First-principles data

dhcp Al(0001), thickness t = 11.8 Å
functional: SCAN
WF: 4.10 eV
observed: Al (fcc, Fm-3m): work function = 4.08 eV

CoS2 (Pa-3), (001) surface, 8.1 Å film
functional: PBEsol
WF: 4.89 eV

Ba2P(10-11) (R-3m), thickness t = 11.7 Å
functional: PBEsol
WF: 2.00 eV

anti-Ruddlesden-Popper Sr4Sb2O(1 0 0) (I4/mmm), thickness t = 7.4 Å
functional: PBEsol
WF: 3.15 eV

W2Cr5(1 1 0) (C2/m), thickness t = 8.0 Å
functional: PBE
remark: doubtful
WF: 3.98 eV

Ta2Nb2CN3(0 1 0) (C2/m), thickness t = 7.5 Å
functional: PBEsol
WF: 4.18 eV

ZrTiSi2, film, in (100) orientation,, approximately 8 Å thick, indexed in the ordered unit cell, with Hf on the outermost Ti sites
functional: PBE
WF: 3.56 eV

TaSiC2(11-20) (R3m), thickness t = 9.6 Å
functional: PBE
WF: 3.96 eV

NbWS4 (Cm), ultrathin sheet, 2-layer-thick film
functional: PBE
WF: 6.02 eV

CoNi2Cu2(1 1 0) (I4/mmm), thickness t = 5.2 Å
functional: PBEsol
WF: 4.87 eV

AlSb, film, in (100) orientation,, thickness of about 14 Å, with substitution of the outermost Sb by Bi
functional: LDA
WF: 4.36 eV

Al3Zn(1 1 1) (Pm-3m), thickness t = 9.3 Å
functional: LDA
WF: 4.09 eV

MoSi2-type Au2Al(0 0 1), thickness t = 8.7 Å
functional: r²SCAN
WF: 4.71 eV

PtCu(10-11) (R-3m), thickness t = 4.6 Å
functional: LDA
WF: 5.79 eV

TaS2 (R-3m), ultrathin sheet, 3-layer-thick film
functional: PBE
WF: 5.17 eV
observed: TaS2 (P63/mmc): work function = 5.6 eV

AgCuSn(1 0 0) (I4/mmm), thickness t = 4.1 Å
functional: r²SCAN
WF: 4.39 eV

TiFeSb (F-43m), (110) surface, 4.2 Å film
functional: PBEsol
WF: 4.12 eV

TiH2, film, in (111) orientation,, thickness ≈ 10 Å
functional: MS2
WF: 3.99 eV

Au3Mg2(0001) (P-3m1), thickness t = 11.2 Å
functional: r²SCAN
WF: 3.55 eV

body-centered cubic K(0 0 1), thickness t = 15.6 Å
functional: PBEsol
WF: 2.24 eV
observed: K (Im-3m): work function = 2.15 eV (mean of literature values)

NiS (P42/mmc), (101) surface, 5.7 Å film
functional: PBEsol
WF: 5.47 eV

SnGeS2Se2, Ga substituting for Ge in a sheet, 16.7% Ga
functional: r²SCAN
remark: doubtful
WF: 6.46 eV

ZnSiSb2(11-20) (R3m), thickness t = 8.5 Å
functional: PBEsol
WF: 4.59 eV

rammelsbergite (NiAs2) (Pnnm), (100) surface, 9.3 Å film
functional: PBE
WF: 4.53 eV